Calculated properties

Within DFT-PBE, a neutral Ti vacancy (next to 3 C and 3 N) in Ti2CN in R-3m (32-atom cell) is found to have a density of states N(E) averaged over approximately EF ± 0.4 eV of 0.265 states/eV per atom.

Within DFT-PBE, Pd substituting for Co (12-fold site) in Mn2Co21B6 in Fm-3m (1 in 21) is found to have a density of states N(E) averaged over approximately EF ± 0.4 eV of 1.099 states/eV per atom, a DOS spin polarization near EF of -18.83 %, a total spin moment per cell of 24.05 Bohr magnetons and a maximum local spin moment of 2.488 Bohr magnetons.

Within DFT-PBEsol, ZrGeSi in F222 is found to have a density of states N(E) averaged over approximately EF ± 0.4 eV of 0.339 states/eV per atom.

As substituting for P (As_P) (3-fold site) in MoNiP in P-62m, No. 189 (1 in every 9 substituted) was studied in DFT-PBE, where its density of states N(E) averaged over approximately EF ± 0.4 eV equals 0.692 states/eV per atom.

Within revPBE, BaMn2P2 in I4/mmm, No. 139 is found to have a density of states N(E) averaged over approximately EF ± 0.4 eV of 0.673 states/eV per atom, a DOS spin polarization near EF of -35.85 % and a maximum local spin moment of 1.515 Bohr magnetons. Experimentally, BaMn2P2 (ThCr2Si2-type tetragonal, I4/mmm) has an ordered moment of 4.2 μB (powder, for Mn, neutron diffraction).

A neutral Si-on-Ta antisite in Ta2NbSi6 in C222 (36-atom cell) was studied in optB88-vdW, where its density of states N(E) averaged over approximately EF ± 0.4 eV equals 0.313 states/eV per atom.

Ta substituting for Nb (Ta_Nb) (site 1 of 3) in Hf2Nb3WN6 in P3m1, No. 156 (dopant: Ta, 8.33%) was studied in DFT-PBE, where its density of states N(E) averaged over approximately EF ± 0.4 eV equals 0.320 states/eV per atom.

Within DFT (LDA), a neutral Ta-on-Nb antisite defect (Ta_Nb) in ordered Ta0.75Nb0.25 in Fm-3m, No. 225 (32 atoms/cell) is found to have a density of states N(E) averaged over approximately EF ± 0.4 eV of 1.279 states/eV per atom.

Within r2SCAN+SOC, Ga substituting for Al in TiTaAlC in P-3m1 (1 in 8) is found to have a density of states N(E) averaged over approximately EF ± 0.4 eV of 0.299 states/eV per atom.

Within DFT-r2SCAN, Ba substituting for Sr (Ba_Sr) in C15 SrPt2 (1 in every 8 substituted) is found to have a density of states N(E) averaged over approximately EF ± 0.4 eV of 0.521 states/eV per atom.

Within DFT-PBE, P substituting for N (P_N) (next to 3 Hf and 3 Ti) in Ti2HfCN2 in P3m1, No. 156 (dopant: P, 25%) is found to have a density of states N(E) averaged over approximately EF ± 0.4 eV of 0.334 states/eV per atom.

Fe substituting for Mn in MnZnS2 in P4/mmm (1 in 8) was studied in DFT-PBEsol, where its density of states N(E) averaged over approximately EF ± 0.4 eV equals 0.392 states/eV per atom, its DOS spin polarization near EF equals -26.49 %, its total spin moment per cell equals 33.94 Bohr magnetons and its maximum local spin moment equals 3.893 Bohr magnetons.

A neutral Ru vacancy (V_Ru) in NbRu2Al in P4/mmm, No. 123 (32 atoms/cell) was studied in DFT-r2SCAN, where its density of states N(E) averaged over approximately EF ± 0.4 eV equals 0.307 states/eV per atom.

Within DFT-PBEsol, As substituting for Se (As_Se) (next to 3 Hf) in a sheet of Hf3VSe8 (dopant: As, 12.5%) (remark: doubtful) is found to have a density of states N(E) averaged over approximately EF ± 0.4 eV of 0.462 states/eV per atom, a total spin moment per cell of 0.874 Bohr magnetons and a maximum local spin moment of 0.964 Bohr magnetons.

Sb substituting for As (Sb_As) in antifluorite Rh2As (dopant: Sb, 12.5%) was studied in DFT-r2SCAN, where its density of states N(E) averaged over approximately EF ± 0.4 eV equals 0.378 states/eV per atom.

In substituting for Sn (In_Sn) in Heusler Ni2MnSn (dopant: In, 25%) was studied in DFT (LDA), where its density of states N(E) averaged over approximately EF ± 0.4 eV equals 0.685 states/eV per atom, its DOS spin polarization near EF equals -28.12 %, its total spin moment per cell equals 15.56 Bohr magnetons and its maximum local spin moment equals 3.273 Bohr magnetons.

B substituting for C (site 2 of 2) in Si2CGe in P3m1 (25% B) was studied in rSCAN, where its density of states N(E) averaged over approximately EF ± 0.4 eV equals 0.129 states/eV per atom.

Within DFT-PBE, PdNiSi4 in R-3m is found to have a density of states N(E) averaged over approximately EF ± 0.4 eV of 0.316 states/eV per atom.

Within DFT-r2SCAN, Mg substituting for Ag (Mg_Ag) in AgAl6 in R-3, No. 148 (1 in every 4 substituted) is found to have a density of states N(E) averaged over approximately EF ± 0.4 eV of 0.355 states/eV per atom.

TiSiGe in P2/c, No. 13 was studied in DFT-r2SCAN, where its density of states N(E) averaged over approximately EF ± 0.4 eV equals 0.334 states/eV per atom.

Within DFT-r2SCAN, Cd substituting for In (Cd_In) (site 3 of 3) in PtHgIn in P3m1, No. 156 (1 in every 12 substituted) is found to have a density of states N(E) averaged over approximately EF ± 0.4 eV of 0.364 states/eV per atom.

In substituting for Ge (site 1 of 3) in PdPtGe in P1 (1 in 9) was studied in DFT-r2SCAN, where its density of states N(E) averaged over approximately EF ± 0.4 eV equals 0.251 states/eV per atom.

ordered Sn0.25Ge0.75 in P-4m2, No. 115 was studied in DFT-PBE, where its density of states N(E) averaged over approximately EF ± 0.4 eV equals 0.089 states/eV per atom and its ΔE_mix vs. Fd-3m Ge and Fd-3m Sn equals 41.14 meV atom⁻¹.

Within DFT-PBEsol, Ge substituting for Si (Ge_Si) in ThTc2Si2 in I4/mmm, No. 139 ((001) biaxial strain ε∥ = +1.6% (ordered-cell indexing), 1 of 10 sublattice sites) is found to have a density of states N(E) averaged over approximately EF ± 0.4 eV of 0.869 states/eV per atom.

Within DFT-PBE, TlTi5Se8 in C2/m is found to have a density of states N(E) averaged over approximately EF ± 0.4 eV of 0.720 states/eV per atom.

A neutral Si-on-Co antisite defect (Si_Co) (next to 7 Si and 1 V) in VCoNiSi3 in R3m, No. 160 (36 atoms/cell) was studied in optB88-vdW, where its density of states N(E) averaged over approximately EF ± 0.4 eV equals 0.533 states/eV per atom.

Within DFT-PBE, Ti4TaNb2Al9 in Pmmm is found to have a density of states N(E) averaged over approximately EF ± 0.4 eV of 0.609 states/eV per atom.

ordered Zr0.2Ti0.8N in C2/m, No. 12 was studied in DFT-r2SCAN, where its density of states N(E) averaged over approximately EF ± 0.4 eV equals 0.405 states/eV per atom.

Within PBE+D3(BJ), TaMoS4 in P-6m2, No. 187 (remark: doubtful) is found to have a density of states N(E) averaged over approximately EF ± 0.4 eV of 0.326 states/eV per atom.

A neutral Al-on-Cu antisite defect (Al_Cu) in fluorite-type Al2Cu (24 atoms/cell) was studied in SCAN, where its density of states N(E) averaged over approximately EF ± 0.4 eV equals 0.265 states/eV per atom.

TiVZn6 in P4/mmm, No. 123 was studied in WC, where its density of states N(E) averaged over approximately EF ± 0.4 eV equals 0.627 states/eV per atom.

Within DFT-PBE, RhCo in P-6m2, No. 187 is found to have a density of states N(E) averaged over approximately EF ± 0.4 eV of 1.164 states/eV per atom, a DOS spin polarization near EF of -21.01 % and a maximum local spin moment of 1.988 Bohr magnetons.